Simulation summary

Compound; Symmetry; Case; measured; Functional; Atomic volume [Å³ per atom]
actinium nitride; P6_3mc; +1.5% equibiaxial strain in (0001); -; TPSS; 25.0
aluminum thiophosphate; I222; +1.6% equibiaxial strain in (001); unstrained AlPS4 (P222): volume = 23.99 Å³/atom (diffraction); r2SCAN+D3(BJ); 24.5